Within PBE0@PBE, wurtzite ZnS in P6$_{3}$mc is found to have a calculated band gap of 4.00 eV. Measurements on it find a band gap of 3.91 eV (2H, 2 K, gap at Gamma).
Within HSE06@PBE, Cd4 Pb1 Se5 in Imm2 is found to have a calculated band gap of 1.70 eV.
m-LaNbO$_{4}$ was studied in GGA-PBEsol, where its calculated band gap equals 3.62 eV. Measurements on it find a band gap of 4.35 eV (monoclinic fergusonite, powder, UV-vis diffuse reflectance).
Within HSE06@PBE, a (110)-oriented CsCl-type CsI surface in Pm-3m (16.5 Å film) is found to have a calculated band gap of 4.23 eV. Experimentally, bulk CsI (Pm-3m) has a band gap of 6.2 eV.
wolframite-type ScTaO$_{4}$ in P2/c was studied in HSE03, where its calculated band gap equals 5.54 eV.
Within r²SCAN+rVV10, an isolated sheet of 2H-PbI$_{2}$ (2 layers) is found to have a calculated band gap of 2.81 eV. In experiments on bulk PbI2 (P-3m1), the band gap is 2.4 eV.
The (010) surface of SrF2 in Pnma (7.5 Å film) was studied in DFT-LDA, where its calculated band gap equals 6.23 eV.
cubic Rb$_{2}$GeF$_{6}$ was studied in HSE06@PBE, where its calculated band gap equals 8.24 eV.
The (001) surface of B20 CoGe in P213 (9.3 Å film) was studied in SCAN, where its calculated band gap equals 0.00 eV. In experiments on bulk CoGe (P213), the band gap is 0 eV (metallic, no gap).
a (11-20)-oriented C1 N1 Nb1 Ta1 surface in R-3m (6.3 Å film) was studied in GGA-PBEsol, where its calculated band gap equals 0.00 eV.
Within GGA-PBEsol, Ga2CS in R3m is found to have a calculated band gap of 0.80 eV.
Within PBE+D3(BJ), Al5 As6 Ga1 In2 N2 in Cm is found to have a calculated band gap of 0.00 eV.